Computed values

DFT-PBE run on 4H-SiC (P63mc), +2% biaxial strain parallel to (0001) (remark: without LO-TO splitting) finished: highest phonon wavenumber at q = 0 (without LO–TO splitting) = 877 1/cm [measured: unstrained SiC (3-layer polytype, F-43m): highest zone-centre phonon 795 cm⁻¹ (Raman)]
WC run on InGaPAs (R3m) finished: formation energy per atom = -0.27 eV atom⁻¹
GFN1-xTB (tight binding) run on TiO2(B), -1.2% biaxial strain parallel to (010) finished: atomic volume = 10.4 Å^3/atom [measured: unstrained TiO2 (P42/mnm): volume 10.38 Å³/atom (diffraction)]
PBE+U run on MnAs3O9 (P-1) finished: lattice parameter a = 5.344 Å, b lattice parameter = 7.609 Å, c-axis length = 10.74 Å
PET-OMAD-S+D3(BJ) (machine-learned potential) run on Cd5Hg2SeTe6 (Imm2) (remark: without LO-TO splitting) finished: highest phonon wavenumber at q = 0 (without LO–TO splitting) = 189 1/cm
PBE+D3(BJ) run on BiSb3Se2Te3S (Cm), shear strain of +2.4% between the [010] and [100] directions finished: average nearest-neighbor distance ⟨dNN⟩ = 2.864 Å, shortest Se–neighbor distance in the first coordination shell = 2.750 Å, distance from selenium to the furthest atom in its first coordination sphere = 2.891 Å
DFT (r2SCAN) run on Mn2BO4 (P21/c) finished: highest spin magnetic moment among all atomic sites = 4.500 μ_B
DFT (LDA) run on W3GeSi5 (Cm), +1.5% uniaxial strain along [010] (remark: doubtful) finished: density of states within about 0.2 eV of the Fermi energy = 0.094 states/eV per atom
DFT-PBE run on TaWMo2Si8 (I-4m2), +3% (001) biaxial strain, out-of-plane dimension fixed finished: computed bandgap = 0.00 eV
r2SCAN+D3(BJ) run on Ga8Se7S (Pm) finished: average electron effective mass = 0.21 m_e
DFT-PBEsol run on KLiTa2O6 (C2), +1% biaxial strain parallel to (010) finished: distance from potassium to the furthest atom in its first coordination sphere = 3.263 Å, out-of-plane strain ε⊥ for the (010) orientation = -0.672 %
DFT (LDA) run on rutile TaO2 (P42/mnm), +1% biaxial strain in the (001) plane, other dimensions held finished: density of states within about 0.2 eV of the Fermi energy = 0.382 states/eV per atom